indium(I) bromide (InBr) (Cmcm); GGA-PBEsol; lattice parameter a: 4.470 angstrom; b lattice parameter: 12.03 angstrom; lattice constant c: 4.498 angstrom; crystal density: 5.346 g/cc; average distance from each atom to its closest neighbor: 2.986 angstrom; mean Br–neighbor distance (5 nearest neighbors): 3.170 angstrom; vs experiment: a = 4.46, b = 12.39, c = 4.73 Å (diffraction, on the paper's own axes), density = 4.96 g/cm³ (orthorhombic)
N2 Y1 Zr1 (C2/m); HSE06; volume: 13.0 Å³ per atom
N1 Si1 Ti2 (R-3m); PET-OMAD-S (machine-learned potential); lowest Γ-point phonon frequency excluding acoustic modes (imaginary reported as negative): 170.4 cm-1
Ca2Ru (Fm-3m); PET-OMAD-S (machine-learned potential); K_0: 46 GPa
CsLi2Bi (Pmmn); r²SCAN; highest zone-center phonon frequency of the computed cell: 378.0 cm-1
In1 Rh2 Ti1 (Fm-3m); GGA-PBEsol; D(E) averaged from about 0.2 eV below to about 0.2 eV above E_F: 0.932 states/eV per atom; average electron speed at the Fermi level: 2.436 10⁵ m/s
1T-tin disulfide, sheared by +2.25% between the [0001] and [11-20] axes; rVV10; lowest Γ-point phonon frequency excluding acoustic modes (imaginary reported as negative): 180.3 cm-1
Ba4MgZn3Ge4 (I-42m); PET-OMat-S (machine-learned potential); volume: 27.8 Å³ per atom
Cd2 Hf1 O6 Sn1 (R3); GGA-PBEsol (remark: without LO-TO splitting); highest phonon wavenumber at q = 0 (without LO–TO splitting): 726 cm-1
Ca2AuBi (Fm-3m); GGA-PBEsol (remark: without LO-TO splitting); highest phonon wavenumber at q = 0 (without LO–TO splitting): 174 cm-1
yttrium orthoaluminate (YAlO3) (P3m1); GGA-PBEsol; m_e*: 0.38 m0
Ag2O3 (Fdd2), -1% biaxial strain in the (100) plane; GGA-PBEsol (remark: without LO-TO splitting); highest phonon wavenumber at q = 0 (without LO–TO splitting): 586 cm-1